Calculated properties

crystal & space group & case & measured & functional & remark & result \\
\hline
hexagonal CoPtAl$_{6}$ & P-6m2, hexagonal & - & - & EAM (force field) & - & volume per atom 16.8 Å³ per atom \\
orthorhombic PtSeO$_{4}$ & Cmcm, orthorhombic & - & - & HISS & - & calculated minimum direct band gap 2.626 eV \\
tetragonal AgAlGeO$_{4}$ & I-4, tetragonal & ε$_{biax}$ = -1.2% in the (001) plane & - & PBEsol & - & orientationally averaged effective hole mass (harmonic average) 2.939 m0; energy difference ΔE with respect to the unstrained lattice 1.141 meV per atom; average in-plane stress (tensile positive) -0.949 GPa \\
orthorhombic VFe$_{2}$C & Pna2$_{1}$, orthorhombic & uniaxial strain ε = -0.75% along [100] & - & r²SCAN & doubtful & magnetization M 0.85 Bohr magnetons per atom \\
Fe2IrAl3 & P4/mmm & - & - & PET-OMat-S (machine-learned potential) & - & elastic modulus C$_{44}$ 129.4 GPa; Poisson's ratio (Voigt–Reuss–Hill average) 0.264; longitudinal acoustic velocity (polycrystalline average) 6.158 km/s; polycrystalline transverse sound velocity 3.490 km/s; elastic-constant Debye temperature T$_{D}$ 498.0 K \\
trigonal BaZn$_{2}$As$_{2}$ & P-3m1, trigonal & ε$_{biax}$ = +2% in the (0001) plane & unstrained BaZn2As2 (tetragonal ThCr2Si2-type (beta), I4/mmm): band gap = 0.23 eV (ceramic, four-probe dc conductivity) & TPSSh & - & calculated band gap 0.65 eV \\
CdGeAs2 & Ama2 & - & - & r²SCAN & - & volume per atom 25.7 Å³ per atom \\
tetragonal Nb$_{8}$Au & I4/mmm, tetragonal & ε$_{biax}$ = -2% in the (001) plane & - & PBEsol & - & density of states within about 0.2 eV of the Fermi energy 0.867 states/eV per atom; energy difference ΔE with respect to the unstrained lattice 12.31 meV per atom; average in-plane stress (tensile positive) -5.576 GPa \\
tetragonal Sr$_{2}$Pd$_{4}$As$_{3}$Bi & P-4m2, tetragonal & - & - & PET-MAD-S 1.6 (machine-learned potential) & - & G$_{VRH}$ 26.82 GPa; Hill-averaged Young's modulus 72.93 GPa; elastic modulus C$_{11}$ 122.4 GPa; elastic modulus C$_{12}$ 54.82 GPa; elastic modulus C$_{13}$ 76.99 GPa; elastic modulus C$_{33}$ 120.9 GPa \\
orthorhombic Cs$_{3}$VO$_{2}$S$_{2}$ & Imm2, orthorhombic & - & - & DSH & - & calculated band gap 5.02 eV \\
tetragonal FeRh$_{2}$Ga & P4/mmm, tetragonal & - & - & PBEsol & without LO-TO splitting & highest phonon wavenumber at q = 0 (without LO–TO splitting) 251 cm^-1 \\
NbS2 & P63/mmc & - & - & GFN1-xTB (tight binding) & doubtful: it relaxed to a cell whose proportions differ from the given one's by over 8% & density of states within about 0.4 eV of the Fermi energy 0.917 states/eV per atom \\
27H-silicon carbide & - & uniaxial strain ε = +1% along [11-20] & - & MACE-MPA-0 (machine-learned potential) & - & energy difference ΔE with respect to the unstrained lattice 1.327 meV per atom; longitudinal stress in uniaxial tension (+) or compression (−) 4.020 GPa \\
monoclinic InAl$_{2}$As$_{3}$ & Cm, monoclinic & ordered Cm structure & - & HSE06 & - & median optical excitation energy 5.011 eV; energy relative to the Cc ordering 10.05 meV per atom \\
triclinic Cs$_{2}$PbO$_{2}$ & P-1, triclinic & - & - & AM05 & - & calculated band gap 1.89 eV \\
lithium niobate-type magnesium titanate & - & - & MgTiO3 (geikielite, R-3): band gap = 3.7 eV & LDA & - & calculated band gap 3.45 eV \\
1T-vanadium ditelluride & - & FM state & - & PBEsol & - & density of states within about 0.4 eV of the Fermi energy 0.853 states/eV per atom; electron spin polarization in an energy window around E$_{F}$ 43.67 %; largest on-site spin moment 1.129 μ_B \\
Zn4SSe3 & Amm2 & - & - & Stillinger-Weber (force field) & - & volume per atom 22.1 Å³ per atom \\
monoclinic Ag$_{3}$POSe$_{3}$ & Cm, monoclinic & - & - & r²SCAN & - & formation energy from the elements -0.42 eV atom⁻¹ \\
orthorhombic BeZn$_{2}$Te$_{3}$ & Cmc2$_{1}$, orthorhombic & - & - & PET-OMAD-S+D3(BJ) (machine-learned potential) & - & volume per atom 24.9 Å³ per atom \\
La2FeRhO6 & R-3 & - & - & HSE06 & - & strong-absorption onset (α = 10 μm⁻¹) 2.670 eV; power reflection coefficient at 589 nm 21.70 %; 589 nm refractive index 2.744; k (589 nm) 0.000; 193 nm refractive index 2.043; k (193 nm) 0.816 \\
SrMnNiAs2 & I-4m2 & - & - & PBEsol & - & density ρ 6.297 g/cm³; average nearest-neighbour interatomic distance 2.551 angstrom; unit-cell parameter a 3.992 angstrom; c 11.62 angstrom; mean bond length between the Mn site and its 4 nearest neighbours 2.376 angstrom \\
Ga13C2 & R-3m & - & - & PBEsol & - & density of states within about 0.4 eV of the Fermi energy 0.289 states/eV per atom; G$_{VRH}$ 31.39 GPa; Hill-averaged Young's modulus 82.36 GPa; elastic modulus C$_{11}$ 112.4 GPa; elastic modulus C$_{12}$ 51.47 GPa; elastic modulus C$_{13}$ 48.84 GPa \\
Fe7Si & I4/mmm & - & - & LDA & - & density of states within about 0.2 eV of the Fermi energy 0.938 states/eV per atom; electron spin polarization in an energy window around E$_{F}$ 32.10 %; G$_{VRH}$ 117.5 GPa; Hill-averaged Young's modulus 305.0 GPa; elastic modulus C$_{11}$ 436.5 GPa; elastic modulus C$_{12}$ 94.29 GPa \\